Calculated properties

Formula & Space group & System & experiment & Theory & Remark & Result \\
\hline
Sb4S3Te3 & C2/m & (010) surface, 6.1 Å film & - & DFT (LDA) & doubtful & work function 4.8 eV \\
Ga2Al3As4Sb & R3m & (11-20) surface, 6.1 Å film & - & PBE+D3 & doubtful: it includes the strain energy of another functional's geometry & surface energy 0.8 J/m² \\
hafnon (HfSiO$_{4}$) & - & (110) slab, 4.7 Å film & bulk HfSiO4 (amorphous): band gap = 6.0 eV & HSE06@PBE & - & calculated band gap 5.8 eV \\
Ru2CoCuAl2 & Cmmm & - & - & MACE-MPA-0 (machine-learned potential) & - & volume 13 Å³ per atom \\
Co4 Cu1 Si7 & P$\bar{4}$3m, no. 215 & - & - & MACE-MPA-0 (machine-learned potential) & - & volume 13 Å³ per atom \\
(010)-oriented ordered Ga$_{0.5}$Al$_{0.5}$Sb surface & Pmc2$_{1}$, no. 26 & 15.0 Å film & - & DFT (PBE) & doubtful: it includes the strain energy of another functional's geometry & surface energy 0.5 J/m² \\
Ge1 Se6 Sn2 & C2/m, no. 12 & - & - & PBE+D3 & doubtful: it includes the strain energy of another functional's geometry & formation energy -0.3 eV per atom \\
O12 P3 Sr5 & P$\bar{1}$, no. 2 & - & - & SevenNet-0 (machine-learned potential) & - & shear modulus (Hill average) 25.57 GPa; Young's modulus (Hill average) 67.81 GPa; highest zone-centre vibration of the computed cell 756.8 cm⁻¹; Poisson's ratio (Hill average) 0.326; longitudinal speed of sound in a polycrystal 4.641 km/s; transverse speed of sound in a polycrystal 2.357 km/s \\
(001)-oriented anticotunnite Na$_{2}$S surface & - & 12.5 Å film & - & DFT (PBEsol) & - & electron affinity 2.0 eV \\
In1 O6 P1 Sr2 & Fm$\bar{3}$m, no. 225 & - & - & PBEsol+D3(BJ) & - & calculated smallest direct gap 1.443 eV \\
S1 Se1 W1 & R3m, no. 160 & two-dimensional crystal, 2 layers & - & DFT (PBE) & doubtful & ionization potential 5.7 eV \\
C1 N1 Nb2 & P3m1, no. 156 & neutral vacant Nb site (next to 3 C and 1 N), 36-atom cell & - & DFT (PBE) & - & density of states within about 0.4 eV of the Fermi level 0.555 states/eV per atom \\
Cu & Fm-3m & (001) surface, 10.7 Å film & work function = 4.6 eV (single crystal, (001) face) & DFT (r2SCAN) & - & work function 4.5 eV \\
Al2 Ga1 P3 & Imm2, no. 44 & Ge on the Ga site, under -2% of biaxial strain in the (100) plane ({110} on the underlying cubic axes), 1 in 5 & - & DFT (PBEsol) & - & calculated widest gap near the Fermi level 1.027 eV; calculated gap between filled and empty levels 0.000 eV \\
Au3AgIn & P3m1 & (11-20) surface, 6.9 Å film & - & PET-OMat-S (machine-learned potential) & - & surface energy 0.6 J/m² \\
(100)-oriented Mo1 N1 Ta1 surface & P4/nmm, no. 129 & 6.2 Å film & - & DFT (PBE) & - & surface energy 3.0 J/m² \\
(11$\bar{2}$0)-oriented w-BN surface & P6$_{3}$mc, no. 186 & 6.4 Å film & - & DFT (PBE) & - & mean distance to the nearest neighbour 1.496 Å; distance between the film's outermost nuclei 5.033 Å; shortest distance between two atoms 1.417 Å \\
Al5 In1 N6 & P3m1, no. 156 & neutral Al-on-In antisite defect, 48-atom cell, from the pure elements & - & DFT (r2SCAN) & doubtful: it includes the strain energy of another functional's geometry & formation energy -4.0 eV \\
As1 Ga3 N2 & Cmc2$_{1}$, no. 36 & neutral F interstitial, 36-atom cell, from the pure elements & - & vdW-DF-cx & doubtful: it includes the strain energy of another functional's geometry & formation energy -1.0 eV \\
(110)-oriented cubic AlAs surface & - & 12.2 Å film & AlAs (F-43m): ionisation energy = 6 eV & PW91 & - & ionization potential 5.4 eV \\
InScAl2O6 & P21/c & (001) surface, 5.1 Å film & - & PBEsol0 & - & electron affinity 3.6 eV \\
Al1 As1 Ga1 N1 & P3m1, no. 156 & neutral Ga-on-Al antisite defect, 36-atom cell, from the pure elements & - & r2SCAN+D3(BJ) & doubtful: it includes the strain energy of another functional's geometry & formation energy 0.7 eV \\
(11$\bar{2}$0)-oriented C2 Hf1 Si1 surface & P3m1, no. 156 & 6.7 Å film & - & PET-OMAD-S (machine-learned potential) & - & surface energy 1.6 J/m² \\
(100)-oriented rutile-type SiO$_{2}$ surface & - & 4.2 Å film & SiO2 (phase not stated): mean surface energy = 0.287 J/m² & WC & doubtful: it includes the strain energy of another functional's geometry & surface energy 1.4 J/m² \\
Al3 Ga2 In1 N6 & Cm, no. 8 & neutral O interstitial, 36-atom cell, from the pure elements & - & r2SCAN+D3(BJ) & doubtful: it includes the strain energy of another functional's geometry & formation energy 1.1 eV \\
(110)-oriented B1 BaS surface & - & 15.7 Å film & BaS (cubic, Fm-3m): ionisation energy = 4.9 eV (298 K, photoelectric threshold) & DFT (PBE) & - & ionization potential 3.7 eV \\
In1 Sb1 Se2 Te1 & - & two-dimensional crystal & - & DFT (PBEsol) & doubtful & ionization potential 4.7 eV \\
(100)-oriented Au1 Rb1 S1 surface & Cmcm, no. 63 & 16.5 Å film & - & PW91 & doubtful: it includes the strain energy of another functional's geometry & surface energy 0.2 J/m² \\
W2Se3S & Cm & sheet, 1 layer & - & DFT (LDA) & doubtful & ionization potential 5.4 eV \\
In8 N1 O11 & P1, no. 1 & far pair & - & DFT (r2SCAN) & doubtful: the cells may differ in a second way, such as a distortion that only some of them made, so their differences needn't come from the stated change & calculated widest gap near the Fermi level 0.814 eV; calculated gap between filled and empty levels 0.814 eV \\
(111)-oriented Ag surface & Fm$\bar{3}$m, no. 225 & 12.0 Å film & work function = 4.6 eV (fcc, (111) face, 300 K, UPS secondary electron cutoff) & DFT (PBE) & - & work function 4.5 eV \\
(100)-oriented Nb1 W1 surface & Cmmm, no. 65 & 9.6 Å film & - & DFT (PBEsol) & - & mean distance to the nearest neighbour 2.693 Å; distance between the film's outermost nuclei 7.954 Å; shortest distance between two atoms 2.625 Å \\